First-principles data

According to DFT-PBEsol, cubic Ga4ZnCdO8 (F-43m, No. 216) ((110)-plane biaxial strain: -3.6%) has an average electron effective mass of 0.23 mₑ.

At the DFT-r2SCAN level, tetragonal TlInTe2 (I4/mcm) shows a heat of formation of -0.5 eV/atom.

At the DFT-PBE level, monoclinic Hf2LaKO6 (C2/m, No. 12) shows an average electron effective mass of 0.56 mₑ.

At the rev-vdW-DF2 level, hexagonal Sn2W (P6_222, No. 180) (in the unit cell of WPb2) shows a calculated electronic band gap of 0.0 eV.

According to DFT-HSE06, rhombohedral As2FeAlSe6 (R3m, No. 160) has a maximum atom-resolved spin moment of 3.287 μB.

At the HSE06@PBE level, InGa7Te8 (P3m1) shows a calculated direct band gap of 0.924 eV.

At the vdW-DF-C09 level, monoclinic manganese(II) bromide (C2/m, No. 12) (P = 0.5 GPa) shows a net magnetic moment μ of 0.0 Bohr magnetons per atom.

According to PET-OMat-S (machine-learned potential), tetragonal HfSi4C3Ge2 (I-4m2, No. 119) ([001] axis strained uniaxially by -1%) has a volume per atom of 15 Å3/atom.

According to DFT-PBEsol, NaLiS2 (P3m1) (+0.75% biaxial strain in the (0001) plane) has a hole effective mass m_h* harmonically averaged over directions of 1.442 mₑ, a total energy per atom referenced to zero strain of 0.353 meV/atom and an average in-plane stress (tensile positive) of 0.631 GPa.

According to GW (G0W0@PBE), ZrTi3O8 (P2/m) has a calculated direct band gap of 3.462 eV.

According to DFT-r2SCAN, rorisite (CaFCl) (P4/nmm) (+2.4% biaxial strain in the (100) plane) (remark: doubtful) has a hole effective mass m_h* harmonically averaged over directions of 1.953 mₑ.

At the DFT-PBEsol level, cubic In2Pt (Fm-3m, No. 225) (P = 3 GPa) shows an electronic density of states near the Fermi level (within about 0.2 eV) of 0.370 states/eV per atom and a mean Fermi speed of 11.61 10⁵ m/s.

At the WC level, 3C-SiC (F-43m) shows a hole effective mass m_h* harmonically averaged over directions of 0.501 mₑ. As measured, SiC (F-43m) has a hole mass of 0.45 m_e (3C).

At the MEAM (force field) level, rhombohedral CuCo (R-3m, No. 166) shows an arithmetic mean of the Voigt and Reuss shear moduli of 67.04 GPa, an aggregate Young's modulus Y (VRH) of 180.6 GPa, an energy relative to the P-6m2 phase of -0.76 meV/atom, a Poisson's ratio from the Hill-averaged bulk and shear moduli of 0.347, an aggregate compressional wave velocity V_P of 5.719 km s⁻¹ and a polycrystalline shear wave velocity of 2.766 km s⁻¹.

According to TPSS, tetragonal In2KCP (P4mm, No. 99) has a calculated electronic band gap of 0.0 eV.

According to rSCAN, InAlO3 (R3c) (remark: doubtful: it includes the strain energy of another functional's geometry) has a heat of formation of -2.5 eV/atom.

According to HSE06@PBE, hexagonal zinc telluride (P6_3mc, No. 186) (P = 4 GPa) has a calculated electronic band gap of 2.6 eV. Experimentally, ZnTe (F-43m) at ambient pressure has a band gap of 2.26 eV (298 K).

According to DFT (LDA), α-quartz silica (P3_221, No. 154) has an elastic constant C33 of 126.1 GPa, an elastic constant C44 of 56.95 GPa, a Poisson's ratio from the Hill-averaged bulk and shear moduli of 0.173, an aggregate compressional wave velocity V_P of 6.108 km s⁻¹, a polycrystalline shear wave velocity of 3.841 km s⁻¹ and a θ_D from elastic constants of 553.7 K. When it is measured, the C33 is 106.1 GPa (α (trigonal), single crystal, 298 K), the C44 is 57.94 GPa (alpha quartz, single crystal), the Poisson's ratio is 0.08 (quartz, isotropic mean value for mineral), the longitudinal speed of sound is 6.03 km/s (quartz, mean value for mineral), the transverse speed of sound is 3.94 km/s (α-quartz) and the Debye temperature is 586 K (quartz, single crystal).

According to rev-vdW-DF2, tetragonal mercurous bromide (I4/mmm, No. 139) ([100] axis strained uniaxially by +1.6%) has a volume per atom of 31 Å3/atom. As measured, unstrained HgBr (I4/mmm) has a volume of 30.00 Å³/atom (diffraction).

According to PBE+U, monoclinic FeLiS2O8 (C2/m, No. 12) ((100)-plane biaxial strain: -1.5%) has a net magnetic moment μ of 0.4 Bohr magnetons per atom.

According to PET-MAD-S 1.6 (machine-learned potential), monoclinic SnSi2O6 (C2, No. 5) ([100] axis strained uniaxially by -1.5%) has a volume per atom of 14 Å3/atom.

According to Stillinger-Weber (force field), monoclinic Hg2Zn4SeSTe4 (C2, No. 5) (remark: without LO-TO splitting) has a highest optical phonon frequency at Γ of 396 cm^-1.

At the DFT-PBEsol level, tetragonal magnesium fluoride ((001)-plane biaxial strain: -1.2%) shows a lowest zone-center optical phonon frequency (negative if imaginary) of 74.61 cm^-1, an ε_∞ (isotropic average) of 2.004, a long-wavelength refractive index n_∞ averaged over polarisation directions of 1.415 and a signed birefringence (n_ε − n_ω) of 0.014. Experiment gives unstrained MgF2 (P42/mnm) a refractive index of 1.38 (at 500 nm) and a size of the birefringence of 0.012 (single crystal, at 589.3 nm). Experiment gives unstrained MgF2 (rutile, P42/mnm) an electronic permittivity of 1.91.

According to DFT-r2SCAN, orthorhombic Cr2Mg3O7 (Cmcm, No. 63) has a net magnetic moment μ of 0.3 Bohr magnetons per atom.